cubic BAs, at 3 GPa
functional: DFT (PBEsol)
K0: 153 GPa
observed: BAs (zinc blende, F-43m) at ambient pressure: bulk modulus 148 GPa

AgPb₃ in Pm-3m, no. 221
functional: PET-OMAD-S (machine-learned potential)
K0: 47 GPa

PdTi in P4/mmm, no. 123
functional: SevenNet-0 (machine-learned potential)
K0: 148 GPa

Heusler NbRu₂Al, at 6 GPa
functional: DFT (PBEsol)
K0: 277 GPa

ordered Sc₀.₅Ga₀.₅N in R-3m, no. 166, +2% biaxial strain in the (0001) plane
functional: DFT (PBEsol)
K0: 191 GPa

GaB₃P₄ in P-43m, no. 215
functional: PET-OMAD-S (machine-learned potential)
K0: 136 GPa

SrPb3Se4 in Pm-3m
functional: DFT (PBEsol)
K0: 51 GPa

HfNi₂ in Fd-3m, no. 227, on the lattice of YNi2
functional: DFT-LDA
K0: 137 GPa

body-centered cubic Na, at 6 GPa
functional: PET-OMAD-S (machine-learned potential)
K0: 25 GPa
observed: Na (bcc, Im-3m) at ambient pressure: bulk modulus 6.8 GPa (298 K)

NiAgRh₂ in I4/mmm, no. 139
functional: DFT (PBEsol)
K0: 212 GPa

hcp Re in P6₃/mmc, no. 194
functional: DFT (PBEsol)
K0: 401 GPa
observed: bulk modulus 364.97 GPa (fourth-order Birch equation fit, zero pressure, shock-wave P-V fit)

Al₃PN₂ in I-4m2, no. 119
functional: DFT (PBEsol)
K0: 146 GPa

D022 NbNi₃
functional: PET-OMAD-S (machine-learned potential)
K0: 211 GPa

c-BP, at 10 GPa
functional: DFT (PBEsol)
K0: 206 GPa
observed: BP (diamond-like, F-43m) at ambient pressure: bulk modulus 174 GPa

fluorite-type SrCl2 in Fm-3m, at 1.5 GPa
functional: DFT (PBEsol)
K0: 45 GPa
observed: SrCl2 (fluorite, Fm-3m) at ambient pressure: bulk modulus 33.5 GPa (single crystal, 300 K, adiabatic, Hill average from single-crystal elastic constants, ultrasonic pulse)

3C-SiC in F-43m, no. 216, -2% uniaxial strain along [110]
functional: DFT (PBEsol)
K0: 234 GPa
observed: unstrained SiC (B3, F-43m): bulk modulus 211 GPa (derived from elastic constants)

CaCd₂As₂ in P-3m1, no. 164
functional: DFT (PBEsol)
K0: 56 GPa

LiPdAl₂ in Fm-3m, no. 225
functional: PET-OMAD-S (machine-learned potential)
K0: 103 GPa

AlBN₂ in P3m1, no. 156
functional: DFT (PBEsol)
K0: 252 GPa

HfSiC₂ in P-4m2, no. 115
functional: PET-OMAD-S (machine-learned potential)
K0: 175 GPa

ZnO in F-43m, no. 216
functional: DFT (PBE)
K0: 130 GPa
observed: ZnO (P63mc): bulk modulus 139.9 GPa (ultrasonics)

Al4Sb3As in P-43m
functional: DFT-LDA
K0: 60 GPa

InAl₂N₃ in P3m1, no. 156, -1.5% biaxial strain in the (0001) plane
functional: DFT (PBEsol)
K0: 190 GPa

InAl₂P₂As in P3m1, no. 156
functional: PET-OMAD-S (machine-learned potential)
K0: 71 GPa

CdZn₂S₂Se in I-4m2, no. 119
functional: PET-OMat-S (machine-learned potential)
K0: 58 GPa

B2 CoGa in Pm-3m, no. 221, on the lattice of CoAl
functional: MACE-MPA-0 (machine-learned potential)
K0: 215 GPa

InBP₂ in R3m, no. 160
functional: DFT (PBE)
K0: 79 GPa

zinc-blende GaSb in F-43m, no. 216
functional: DFT (PBEsol)
K0: 52 GPa
observed: bulk modulus 56 GPa (polycrystal, 298 K)

HfZrCO in P3m1
functional: DFT (PBEsol)
K0: 218 GPa

MgCu₂ in P6/mmm, no. 191, on the lattice of LaCu2
functional: PET-OMat-S (machine-learned potential)
K0: 19 GPa
observed: unstrained MgCu2 (Fd-3m): bulk modulus 88 GPa (single crystal, 300 K, adiabatic, from single-crystal elastic constants)

Mg₂PI in R-3m, no. 166
functional: DFT (PBEsol)
K0: 48 GPa

MoW₂ in I4/mmm, no. 139, on the lattice of NbW2
functional: DFT (PBEsol)
K0: 263 GPa